Computed values

Compound, Space group, System, Functional, Volume [Å³ per atom], expt.
In2Ir, "I4/mcm, No. 140", -, vdW-DF-cx, 20, -
AlAsSeZn, "R3m, No. 160", -, r2SCAN-L, 23, -
GeK3Se3, "C2/m, No. 12", biaxially strained by -2.4% in the (010) plane, DFT-LDA, 28, -
BaHfP2, C2/m, -, r2SCAN meta-GGA, 25, -
Ag2GaBO4, I-4, +0.75% biaxial strain in the (001) plane, N12-SX, 11, -
As2Ca3P, "P-62m, No. 189", under uniaxial strain of +1.5% in the [0001] direction, HSE06 hybrid DFT, 26, -
CuGaAl, F-43m, -, HSE06 hybrid DFT, 16, -
MnP-type PtGe, Pnma, +0.75% biaxial strain in the (100) plane, vdW-DF2, 19, unstrained PtGe (Pnma): volume = 16.08 Å³/atom (diffraction)